Calculations on a (110)-oriented film of aluminum arsenide (AlAs) (thickness ≈ 14 Å) with PBEsol+D3(BJ) yield a calculated band gap E_g of 0.74 eV.

With GGA-PBEsol, we obtain for a (111)-oriented film of intermetallic AuCu3 (thickness ≈ 11 Å) a cell parameter a of 5.249 Å, an average nearest-neighbour interatomic distance of 2.584 Å and a separation of the outermost nuclei along the surface normal of 8.634 Å.

Calculations on a (100) slab of niobium sulfide (NbS2) (space group P4_2/mnm) (d_slab = 15.0 Å) with LDA yield a work function of 5.72 eV.

Calculations on an ultrathin sheet of ScSbSTe2 (space group R3m) (number of layers: 1) with PBE+D3(BJ) yield a calculated band gap E_g of 0.72 eV.

In the lab, CdO (Fm-3m) shows a mean surface energy of 0.5 J/m² (rough surface enthalpy from heat of dissolution of powder, heat of solution calorimetry). With GGA-PBE, we obtain for the (10-10) surface of wurtzite CdO (space group P63mc) (9.3 Å film) (remark: doubtful: it includes the strain energy of another functional's geometry) a surface formation energy of 0.91 J/m2.

Calculations on a (100)-oriented film of intermetallic AgCuAl (roughly 8 Å in thickness, outermost Ag sites occupied by Ni) with r²SCAN (remark: doubtful) yield an electronic density of states near the Fermi level (within about 0.2 eV) of 0.335 states/eV per atom.

With GGA-PBE, we obtain for a (11-20) slab of tungsten molybdenum carbide (WMo2C3) (space group P-6m2) (d_slab = 8.6 Å) an electronic density of states near the Fermi level (within about 0.2 eV) of 0.401 states/eV per atom.

With rev-vdW-DF2, we obtain for an ultrathin sheet of hafnium sulfide (HfS2) (space group P6_3/mmc) (number of layers: 2) an ionization potential (IP) of 6.80 eV.

With HSE, we obtain for a (001)-oriented film of potassium chloride (KCl) (roughly 12 Å in thickness, outermost K sites occupied by Na) a calculated lowest direct band-gap energy E_dir of 5.973 eV.

With LAK, we obtain for a neutral Al-on-Si antisite in SiAl2 (space group P-3m1) (27-atom cell, Al-rich) an E_f of -0.08 eV.

Measurements on TaGeSi (phase not stated) find a band gap of 0 eV (metallic, no gap). With GGA-PBEsol, we obtain for TaGeSi (space group Cm) a calculated band gap E_g of 0.00 eV.

Experimentally, Ti (phase not stated) has a work function of 4.16 eV (thermal work function, thermionic). With GGA-PBE, we obtain for a (110) slab of Ti (space group Fm-3m) (d_slab = 12.9 Å) a work function of 3.08 eV.

With LAK, we obtain for intermetallic SrLiSn (space group P6_3/mmc) (remark: doubtful: it includes the strain energy of another functional's geometry) a formation energy per atom of -0.49 eV/atom.

Calculations on a (010) slab of indium hafnium oxide (In2Hf2O7) (space group C2/m) (d_slab = 4.5 Å) with GGA-PBEsol yield an ionization potential (IP) of 6.58 eV.

With GGA-PBE, we obtain for a neutral hafnium-site vacancy (VHf) (next to 4 S and 2 Se) in a sheet of HfSSe (36-atom supercell) (remark: doubtful: the moment doesn't fit the electron count, so bands are partly filled on this k-mesh) a total magnetic moment per cell of 1.52 μB and a maximum spin magnetic moment on a single atom of 0.226 μB.

With GGA-PBEsol, we obtain for a (010) slab of TaNbAsP (space group Imm2) (d_slab = 6.8 Å) an electronic density of states near the Fermi level (within about 0.2 eV) of 0.600 states/eV per atom.

With PET-OMAD-S (machine-learned potential), we obtain for a neutral germanium-site vacancy (VGe) (site 3 of 4) in Sn3SiGe4 (space group P3m1) (32-atom supercell, elemental reference states) an E_f of 1.67 eV.

With BLYP, we obtain for a neutral sulfur-site vacancy (VS) in rock-salt CdS (supercell of 32 atoms, under cadmium-rich conditions) (remark: doubtful: it includes the strain energy of another functional's geometry) an E_f of 0.92 eV.

Calculations on a (11-20) slab of scandium gallium nitride (ScGaN2) (space group P3m1) (d_slab = 10.1 Å) with GGA-PBEsol yield a calculated band gap E_g of 1.95 eV.

With GGA-PBE, we obtain for a (100) slab of indium aluminum antimonide (In2AlSb3) (space group I-4m2) (d_slab = 4.6 Å) an ionization potential (IP) of 4.85 eV.

In experiments on PbSe (Fm-3m), a = 6.117 Å (NaCl type, 300 K) and the density is 8275 kg/m³ (halite). With GGA-PBE, we obtain for rock-salt PbSe (space group Fm-3m) a cell parameter a of 6.218 Å, a calculated density of 7.906 g/cm3, an average nearest-neighbour interatomic distance of 3.109 Å and an average distance d_avg from Se to the 6 nearest atoms of 3.109 Å.

Calculations on zinc-blende ZnSe (space group F-43m) with GGA-PBEsol yield a maximum zone-centre phonon frequency ω_max of the modelled cell of 213.6 cm-1.

Calculations on a (010) slab of wolframite-type InTaO4 (d_slab = 17.4 Å) with LDA yield an EA of 4.28 eV.

When Mn2V2O7 (C2/m) is measured, the volume is 12.85 Å³/atom (diffraction). Calculations on manganese vanadium oxide (Mn2V2O7) (space group C2/m) with PET-OMat-S (machine-learned potential) yield a volume per atom of 13.3 A^3/atom.